DFT results

SevenNet-l3i5 (machine-learned potential) run on AlTaCo₆ (P4/mmm, No. 123) finished: C44 = 112.2 GPa, ν (Hill average) = 0.345, longitudinal sound speed in the polycrystalline material = 5.472 km/s, transverse acoustic velocity vT in polycrystalline form = 2.660 km/s, Debye temperature (elastic) = 391.2 K
PET-OMat-S (machine-learned potential) run on VReIr6 (P-6m2) finished: C44 = 170.5 GPa
SevenNet-0+D3(BJ) (machine-learned potential) run on dibismuth tritelluride (R3̄m, No. 166), at a pressure of 4.5 GPa finished: C44 = 31.95 GPa [experiment: Bi2Te3 (R-3m) at ambient pressure: C44 25 GPa (Brillouin scattering near the c axis)]
DFT (LDA) run on KNa₂PS₄ (I4̄2m, No. 121) finished: C44 = 9.13 GPa
DFT-PBEsol run on In₃P₂Sb (P3m1, No. 156) (remark: doubtful) finished: C44 = 23.33 GPa, ν (Hill average) = 0.379, empirically predicted hardness HV = 2.275 GPa, longitudinal sound speed in the polycrystalline material = 3.851 km/s, transverse acoustic velocity vT in polycrystalline form = 1.702 km/s, Debye temperature (elastic) = 188.1 K
Stillinger-Weber (force field) run on CdHgSSe (P3m1, No. 156) finished: C44 = 25.11 GPa, ν (Hill average) = 0.297, longitudinal sound speed in the polycrystalline material = 3.801 km/s, transverse acoustic velocity vT in polycrystalline form = 2.042 km/s, Debye temperature (elastic) = 228.1 K
DFT (r2SCAN) run on HfSiSe (P4/nmm) (remark: doubtful) finished: C44 = 93.87 GPa, ν (Hill average) = 0.232, longitudinal sound speed in the polycrystalline material = 4.868 km/s, transverse acoustic velocity vT in polycrystalline form = 2.875 km/s, Debye temperature (elastic) = 361.5 K
PET-OMat-S (machine-learned potential) run on Cs2ZnSnI6 (P4/m) finished: C44 = 6.84 GPa
DFT (LDA) run on In₂TeSe (R3m, No. 160) (remark: doubtful) finished: C44 = 9.83 GPa, ν (Hill average) = 0.282
DFT (LDA) run on HgY (Pm3̄m, No. 221) finished: C44 = 40.70 GPa, ν (Hill average) = 0.345, longitudinal sound speed in the polycrystalline material = 3.422 km/s, transverse acoustic velocity vT in polycrystalline form = 1.665 km/s, Debye temperature (elastic) = 193.5 K
PET-OMAD-S+D3(BJ) (machine-learned potential) run on Ga4TeSe3 (P3m1) finished: C44 = 14.79 GPa
SevenNet-l3i5 (machine-learned potential) run on β-Si3N4 (P63/m), started as P63 finished: C44 = 97.89 GPa, ΔE relative to P63/m = 0.00 meV atom⁻¹ [experiment: C44 108 GPa (single crystal, Brillouin scattering)]
SevenNet-0+D3(BJ) (machine-learned potential) run on MgCdSe₂ (R3m, No. 160), using the MgCdS₂ cell parameters finished: C44 = 6.76 GPa, ν (Hill average) = 0.463, longitudinal sound speed in the polycrystalline material = 4.442 km/s, transverse acoustic velocity vT in polycrystalline form = 1.170 km/s, Debye temperature (elastic) = 138.5 K
MACE-MPA-0 (machine-learned potential) run on In₂Ga₂NSb₃ (R3m, No. 160) finished: C44 = 15.25 GPa
DFT-PBE run on In₂Ga₂AlSb₅ (R3m, No. 160) finished: C44 = 21.15 GPa, ν (Hill average) = 0.264, empirically predicted hardness HV = 3.501 GPa, longitudinal sound speed in the polycrystalline material = 3.761 km/s, transverse acoustic velocity vT in polycrystalline form = 2.129 km/s, Debye temperature (elastic) = 220.6 K
optB88-vdW run on rock-salt yttrium monosulphide finished: C44 = 23.13 GPa, ν (Hill average) = 0.294, longitudinal sound speed in the polycrystalline material = 5.755 km/s, transverse acoustic velocity vT in polycrystalline form = 3.108 km/s, Debye temperature (elastic) = 373.3 K [experiment: C44 30 GPa, Poisson's ratio 0.284 (NaCl type, polycrystal), longitudinal speed of sound 5.794 km/s (single crystal, isotropic average of ultrasonic single-crystal elastic constants), transverse speed of sound 3.181 km/s (single crystal, isotropic average of ultrasonic single-crystal elastic constants), Debye temperature 358 K (single crystal, calorimetric, low-temperature specific heat)]
MACE-MPA-0 (machine-learned potential) run on Ba₃SnTa₂O₉ (P3̄m1, No. 164) finished: C44 = 35.04 GPa
PET-OMAD-S (machine-learned potential) run on WMoRu6 (P-6m2) finished: C44 = 127.5 GPa
PET-OMat-S (machine-learned potential) run on Mo₃Nb₃CN₅ (P4mm, No. 99) finished: C44 = 33.29 GPa, ν (Hill average) = 0.360
PET-OMAD-S (machine-learned potential) run on MgHgS2 (R3m) finished: C44 = 13.78 GPa
revPBE+D3 run on rhombohedral diantimony triselenide (R3̄m, No. 166) finished: C44 = 23.20 GPa
PET-OMat-S (machine-learned potential) run on hexagonal-diamond Ge (P63/mmc) finished: C44 = 34.42 GPa
PET-MAD-S 1.6 (machine-learned potential) run on CsTlBr2 (P-3m1) finished: C44 = 10.09 GPa, ν (Hill average) = 0.337, longitudinal sound speed in the polycrystalline material = 2.152 km/s, transverse acoustic velocity vT in polycrystalline form = 1.068 km/s, Debye temperature (elastic) = 102.2 K
SevenNet-0 (machine-learned potential) run on ZrWC (P3m1, No. 156) finished: C44 = 64.80 GPa, ν (Hill average) = 0.374, longitudinal sound speed in the polycrystalline material = 5.535 km/s, transverse acoustic velocity vT in polycrystalline form = 2.483 km/s, Debye temperature (elastic) = 341.2 K